Benchmark for Y5Sb3 (P63/mcm)

Lattice constant a. Calculations give 8.863 Å with DFT-PBEsol and 8.979 Å with DFT-r2SCAN. Measurements give 8.889 Å (powder X-ray diffraction).

Lattice constant c. Calculations give 6.337 Å with DFT-r2SCAN and 6.223 Å with DFT-PBEsol. Measurements give 6.326 Å (powder X-ray diffraction).

Formation energy. Calculations give -1.038 eV/atom with DFT-PBEsol, -1.094 eV/atom with DFT-r2SCAN, -1.117 eV/atom with r2SCAN+rVV10, -1.037 eV/atom with PET-OMAD-S (machine-learned potential) and -0.973 eV/atom with DFT-PBE. Measurements give -888.4 kJ/mol, or -1.151 eV/atom (formation enthalpy, powder, high-temperature direct synthesis calorimetry).